DFT results

## ZrHfLaKO6 (F-43m, #216)
DFT (r2SCAN) results
me*: 2.85 m_e

## TaScO4 (P-4m2, #115), at 10 GPa
DFT-PBEsol results
calculated minimum direct band gap: 2.973 eV

## AuSe (P63mc)
PBE+D3(BJ) results
electronic density of states near the Fermi level (within about 0.2 eV): 0.716 states/eV per atom
energy relative to the C2/m (form 1) phase: 234.4 meV atom⁻¹

## ordered W0.5Mo0.5Te2 (P-6m2, #187), at 6 GPa
r2SCAN+rVV10 results
me*: 0.38 m_e

## Cu6STe5 (Pmm2, #25), +1.5% biaxial strain in the (001) plane
DFT (r2SCAN) results
electronic density of states near the Fermi level (within about 0.4 eV): 0.495 states/eV per atom

## HfZr3O8 (Amm2)
LAK results
calculated minimum direct band gap: 4.904 eV

## VZr4C5 (R-3m, #166)
PET-MAD-S 1.6 (machine-learned potential) results
Voigt–Reuss–Hill shear modulus: 159.3 GPa
Hill-averaged Young's modulus: 383.9 GPa
C11: 423.5 GPa
C12: 120.7 GPa
C13: 110.5 GPa
C33: 423.1 GPa

## MoV4N5 (R-3m), at 8 GPa
DFT-PBEsol results
unit-cell edge length a: 2.864 Å
unit-cell parameter c: 36.18 Å
D_calc: 7.170 g/cc
average nearest-neighbor distance: 2.027 Å
⟨dNN⟩ (Mo site, 6-fold coordination): 2.143 Å

## TaNbW2 (F-43m)
SevenNet-0 (machine-learned potential) results
lowest ω_opt(Γ) (< 0 if imaginary): 87.48 cm^-1

## Sc6Se2Te7 (C2/m, #12)
PET-OMat-S+D3(BJ) (machine-learned potential) results
lowest ω_opt(Γ) (< 0 if imaginary): 57.51 cm^-1

## ordered ZnS0.8Se0.2 (R3m, #160)
Stillinger-Weber (force field) results
lowest ω_opt(Γ) (< 0 if imaginary): 46.82 cm^-1

## ordered Ga0.5Al1.5O3 (R-3, #148)
GW (G0W0@PBE) results
calculated Eg: 7.50 eV
measured: Ga0.5Al1.5O3 (alloy, R-3c): band gap 7.88 eV (film, XPS energy-loss onset)